Calculated properties

r2SCAN run on YCu2GeP (space group I4mm) finished: density = 6.663 g/cm³, mean distance to the nearest neighbour = 2.507 Å, lattice constant a = 3.974 Å, lattice constant c = 10.09 Å, mean distance from the Cu site to its 4 nearest neighbours = 2.390 Å
PET-OMat-S (machine-learned potential) run on TaRb3SeTe3 (space group Cmc21, #36), Cm ordering, 40% unlike pairs finished: volume = 44 Å³ per atom
r2SCAN run on galena (PbS) (space group Fm-3m, #225), under biaxial strain of +1% in the (110) plane (remark: without LO-TO splitting) finished: top optical phonon = 50 cm⁻¹ [experimental value: unstrained PbS (Fm-3m): highest zone-centre phonon 65 cm⁻¹ (at 300 K)]
LDA run on MgAu2Ga (space group Fm-3m) (remark: without LO-TO splitting) finished: top optical phonon = 243 cm⁻¹
BEEF-vdW run on GaMnMo4Se8 (space group F-43m, #216), under biaxial strain of -1% in the (111) plane finished: density of states within about 0.4 eV of the Fermi level = 0.403 states/eV per atom, spin polarisation near the Fermi level = -77.09 %, largest spin moment on one atom = 2.744 μB
LDA (VWN) run on NbS2 (space group Pa-3, #205) finished: density of states within about 0.4 eV of the Fermi level = 0.982 states/eV per atom
r2SCAN run on LuZrSbO6 (space group P312) finished: shear modulus (Hill average) = 79.48 GPa, Young's modulus (Hill average) = 204.9 GPa, elastic constant C11 = 309.5 GPa, elastic constant C12 = 144.3 GPa, elastic constant C13 = 110.1 GPa
PBEsol run on NbO2 (space group I41/amd) finished: transverse speed of sound in a polycrystal = 4.158 km/s, elastic Debye temperature = 608.7 K [experimental value: NbO2 (tetragonal, I41/a): transverse speed of sound 4.069 km/s (298 K, Hill average from single-crystal constants, ultrasonic pulse), Debye temperature 597.1 K (298 K, from elastic constants, Hill average from single-crystal constants, ultrasonic pulse)]
PET-MAD-S 1.6 (machine-learned potential) run on ZrZn2Ga (space group P63/mmc) finished: volume = 17 Å³ per atom
SOGGA run on Hg5S2Se2Te (space group C2/m), on the lattice of Pb5S2Se2Te (remark: doubtful: a control may not isolate what it is meant to, or may not be quite as described) finished: density of states within about 0.2 eV of the Fermi level = 0.216 states/eV per atom
rev-vdW-DF2 run on CuYSTe (space group R-3m, #166) finished: hole mass (harmonic mean over directions) = 0.210 m_e
revTPSS run on Bi2SnCd (space group Pmmn, #59) (remark: doubtful: it includes the strain energy of another functional's geometry) finished: energy of formation = 0.0 eV per atom